Simulation summary

r²SCAN gives NiAl (nickel monoaluminide) in P213 a νH of 0.272, a polycrystalline longitudinal sound velocity of 7.006 km s⁻¹, a polycrystalline transverse sound velocity of 3.921 km s⁻¹ and a Debye temperature (elastic) of 567.9 K. Experimentally, NiAl (Pm-3m) has a Poisson's ratio of 0.313 (polycrystal, 295 K).